Simulation summary

Within r²SCAN+rVV10, Mg<sub>3</sub>Be<sub>2</sub>Te<sub>5</sub> (Cmc2<sub>1</sub>) is found to have a formation energy per atom of -0.77 eV atom⁻¹.

lead iron tantalate (C2/m) was studied in r²SCAN+U, where its ρ<sub>calc</sub> equals 7.90 g/cm³ and its E<sub>hull</sub> (compound itself excluded from the hull) equals 28 meV/atom.

Within PBE, GdOsB<sub>2</sub> (Pnma) is found to have a ρ<sub>calc</sub> of 12.07 g/cm³, a cohesive energy (E<sub>coh</sub>) of 6.67 eV atom⁻¹ and a DOS(E<sub>F</sub>) of 0.50 per eV per atom.

CuCo<sub>2</sub>FeS<sub>4</sub> (C2) (transition: Néel) was studied in r²SCAN linear response, where its T_N^MFA (linear response) equals 882 K, its θ<sub>CW</sub> (linear response) equals -948 K, its magnon bandwidth from linear-response theory equals 144 meV and its linear-response magnon speed equals 36.4 km s⁻¹.

Na<sub>2</sub>BaW<sub>2</sub>O<sub>8</sub> (R-3) was studied in r2SCAN, where its formation energy per atom equals -2.53 eV atom⁻¹.

Cs<sub>2</sub>GeBrF<sub>5</sub> (I4mm) was studied in r²SCAN+rVV10, where its atomic volume equals 21.2 Å3/atom.

Within the Hubbard-I limit (on PBEsol, with multiplets scaled to measurement), zircon-type europium(III) arsenate is found to have a valence-band-to-4f charge-transfer energy of 3.6 eV and a mean lanthanide oxidation state in the Hubbard-I limit of 3.

(H<sub>3</sub>O)Cl<sub>3</sub> (Cm) was studied in rev-vdW-DF2, where its ρ<sub>calc</sub> equals 1.82 g/cm³ and its E<sub>hull</sub> (compound itself excluded from the hull) equals 13 meV/atom.

Within r²SCAN+U, Sr<sub>6</sub>Ni<sub>2</sub>O<sub>9</sub> (I4/m) is found to have a ρ<sub>calc</sub> of 5.03 g/cm³ and an E<sub>hull</sub> (compound itself excluded from the hull) of 80 meV/atom.

Within HSE06, on the structure from HSEsol, of the electrons alone, at long wavelengths, wurtzite magnesium telluride (P6<sub>3</sub>mc) is found to have a refractive index n (HSE06) of 2.233 and a HSE06 birefringence of 0.022.

Within r²SCAN+rVV10, Rb4PbBr6 (R-3c) is found to have an atomic volume of 37.4 Å3/atom. In experiments on it, the volume is 38.41 Å³/atom (diffraction).

rubidium manganese trifluoride (P6<sub>3</sub>/mmc) was studied in r²SCAN+U, where its bulk elastic modulus equals 54 GPa. Measurements on RbMnF3 (Pm-3m) find a bulk modulus of 67 GPa (from the measured elastic constants of Rousseau et al. 1974).

Ba4Bi2O (I4/mmm) was studied in HSE06, where its formation energy per atom equals -1.60 eV atom⁻¹.

TlAlSe<sub>3</sub> (Cc) was studied in HSEsol, where its net magnetic moment μ equals 0.00 μB/atom.

CuZn<sub>2</sub>GaSe<sub>4</sub> (Pmn2<sub>1</sub>) was studied in r2SCAN, where its net magnetic moment μ equals 0.00 μB/atom.

Within r2SCAN, SrBiAs<sub>2</sub> (C2/m) is found to have a ρ<sub>calc</sub> of 6.42 g/cm³, an E<sub>hull</sub> (compound itself excluded from the hull) of 81 meV/atom, a cohesive energy (E<sub>coh</sub>) of 3.07 eV atom⁻¹ and a DOS(E<sub>F</sub>) of 0.11 per eV per atom.